First-principles data

DFT-HSE06 run on CrLi4O5 (C2/c, No. 15) finished: theoretical energy gap = 2.56 eV
DFT-r2SCAN run on AlGaMg14 (P-6m2, No. 187) finished: bulk modulus B0 = 43 GPa
DFT-r2SCAN run on Al19Co6U2 (C2/m, No. 12) finished: volume per atom = 15.2 Å^3/atom [experimental value: volume 15.50 Å³/atom (diffraction)]
DFT-HSE06 run on CdRb2CsCl5 (I4/mcm, No. 140) finished: theoretical energy gap = 4.84 eV
DFT-r2SCAN run on HfIr3B4 (P63/m) finished: ⟨q_Bader⟩(Hf) = 1.97 e, ⟨q_Bader⟩(Ir) = -0.69 e, ⟨q_Bader⟩(B) = 0.03 e
DFT-r2SCAN run on MoEu2KO6 (C2/m, No. 12) finished: DOS at the Fermi level = 0.92 per eV per atom
r²SCAN+U run on WSb3P6O24 (R3, No. 146) finished: ab-plane effective electron mass = 2.7 m0, effective electron mass in the c direction = 2.5 m0
DFT-r2SCAN run on AlAu4Mg2Y (R-3m, No. 166) finished: width of the hyperbolic region = 0.00 eV, ⟨ε2^inter⟩ (800–2500 nm) = 43
r²SCAN+rVV10 run on C15H10Cl4N2O5 (P-1, No. 2) finished: minimum hydrogen–oxygen bond distance d_min = 0.97 Å, minimum hydrogen–nitrogen bond distance d_min = 1.05 Å, minimum carbon–hydrogen bond distance d_min = 1.08 Å, minimum carbon–oxygen bond distance d_min = 1.21 Å, minimum carbon–nitrogen bond distance d_min = 1.33 Å, NN C–C separation = 1.38 Å
r²SCAN+rVV10 run on Ho4Sb3 (I-43d, No. 220) finished: Ho 5d PDOS per atom integrated over occupied states = 2.2, centroid of the occupied Ho 5d PDOS (EF = 0) = -2.47 eV, Sb 5s PDOS per atom integrated over occupied states = 1.5, centroid of the occupied Sb 5s PDOS (EF = 0) = -9.96 eV, Sb 5p PDOS per atom integrated over occupied states = 3.7, centroid of the occupied Sb 5p PDOS (EF = 0) = -3.19 eV
DFT-HSE06 run on NpSc2CuO8 (C2/m, No. 12) (remark: Its Cu is formally divalent, but has no moment here. Opposed spins weren't tried, and may lie lower and have a far wider gap, so this state and its values may be false) finished: theoretical Eg (direct) = 2.08 eV, theoretical band gap with SOC = 1.82 eV, theoretical minimum direct band gap with spin-orbit coupling = 2.05 eV
r²SCAN shifted to the HSE06 gap + spin-orbit coupling run on Fr2US4 (I4/mmm) finished: ordinary refractive index at 589 nm = 2.56, refractive index for 589 nm light polarised parallel to the c-axis = 2.88